Calculated properties

Experimentally, unstrained Nb (Im-3m) has a volume of 18.07 Å³/atom (diffraction). We ran rev-vdW-DF2 on Nb (niobium) [No. 229] (-3% uniaxial strain along [001]) and found that its cell volume per atom is 17.7 Å³ per atom.

We ran BEEF-vdW on Sc4GaC2Pb [No. 187] and found that its cell volume per atom is 18.3 Å³ per atom.

When NiB4 [No. 166] is calculated with GGA-PBEsol, the cell volume per atom is 7.2 Å³ per atom.

We ran GGA-PBEsol on TiAuAl [No. 194] (-1.5% biaxial strain in the (10-10) plane) and found that its cell volume per atom is 15.7 Å³ per atom.